Comparing methods with experiment: static dielectric constant

cubic CdTe
- calculated, HSE06: 10.3
- calculated, r2SCAN and r2SCAN+rVV10: 10.5
- calculated, GGA-PBE: 12.6
- calculated, revPBE+D3: 11.1
- calculated, revPBE: 12.9
- calculated, PBE+D3: 11.7
- calculated, PBE0: 10.1
- calculated, GGA-PBEsol: 12
- experiment: 10.2 (zincblende, 300 K)
- experiment: 10.4 (zincblende, 300 K)
- experiment: 10.36 (zincblende, 300 K)
- experiment: 10.6 (300 K)

M'-DyTaO4
- calculated, r2SCAN0: 14.6
- experiment: 19.9 (M'-type fergusonite, P2/a, ceramic, 300 K, infrared reflectivity fit)

diamond-cubic Ge
- calculated, HSE06: 15.8
- calculated, r2SCAN+D3: 16.9
- calculated, r2SCAN+D4: 17
- calculated, HSE06+D3: 14.8
- calculated, r²SCAN: 17.5
- calculated, HSEsol: 15.4
- calculated, r2SCAN+rVV10: 17
- experiment: 16 (n-type)
- experiment: 15.8 (cubic)
- experiment: 16.2 (diamond structure, 298 K)

cubic SrF2 (Fm-3m)
- calculated, r²SCAN: 6.616
- calculated, PBE+D4: 7.294
- calculated, BLYP: 7.79
- calculated, PBE0: 7.09
- calculated, r2SCAN+D4: 6.56
- calculated, LDA: 6.632
- calculated, GGA-PBE: 7.583
- calculated, HSE06: 7.17
- experiment: 6.5 (300 K, at 500 Hz-100 GHz)
- experiment: 6.45 (single crystal, 300 K, at 8.5 GHz)
- experiment: 6.46 (at 300 K, by the method of substitution, on single crystals)